{"compound": "ScPd3Au2", "space_group": "Cmmm", "method": "r2SCAN meta-GGA", "volume per atom [Å3/atom]": 16.3}
{"compound": "C40 TiSi2", "space_group": "P6222", "system": "dilute Ge solute", "method": "r2SCAN meta-GGA", "heat of solution of germanium on the silicon sublattice [eV]": 0.31, "enthalpy of solution of Ge substituting for Si at the solubility limit [eV]": 0.31, "volume change per Ge atom substituting for Si [Å^3]": 2.7}
{"compound": "CdC4N2H14Cl4", "space_group": "P21/c", "method": "G₀W₀@r²SCAN", "bandgap calculated with G0W0 [eV]": 6.12}
{"compound": "La3HfBi5", "space_group": "P63/mcm", "method": "r²SCAN+rVV10", "modulus of rigidity [GPa]": 33, "Young's modulus [GPa]": 84}
{"compound": "Ni3Pt4Ga", "space_group": "I4/mmm", "method": "DFT-LDA", "density [g/cm3]": 16.58, "formation energy with respect to competing phases [meV atom⁻¹]": 4, "DOS(EF) [per eV per atom]": 1.31}
{"compound": "layered hexagonal MgMoN2", "method": "r²SCAN+rVV10", "compression modulus [GPa]": 269}
{"compound": "MgTi4N5", "space_group": "Immm", "method": "r2SCAN meta-GGA", "volume per atom [Å3/atom]": 9.5}
{"compound": "inverse trirutile Cr2WO6", "space_group": "P42/mnm", "system": "(110) face", "method": "r2SCAN meta-GGA", "electron affinity (semilocal DFT) [eV]": 5.53, "semi-local DFT ionization potential (IP) [eV]": 6.73}
{"compound": "Sr2CoSi2O7", "space_group": "P-421m", "method": "r²SCANh", "magnetization M [μB per atom]": 0.00, "experiment": "saturation moment per atom 0.2917 μB (single crystal, in a saturating field, 2 K, high-field magnetization up to 32 T)"}
{"compound": "copper zinc silicon sulfide", "space_group": "Pc", "method": "r2SCAN meta-GGA", "density [g/cm3]": 4.04, "formation energy with respect to competing phases [meV atom⁻¹]": -17, "cohesive energy [eV atom⁻¹]": 3.90, "experiment": "Cu2ZnSiS4 (orthorhombic, Pmn21): density 3.94 g/cm³"}
{"compound": "Dy6Mn23", "space_group": "Fm-3m", "method": "r2SCAN meta-GGA", "remark": "4f moments left out", "magnetization M [μB per atom]": 1.20, "experiment": "saturation moment per atom 1.78 μB"}
{"compound": "hexagonal GST-147", "space_group": "P-3m1", "method": "r2SCAN meta-GGA", "volume per atom [Å3/atom]": 32.9}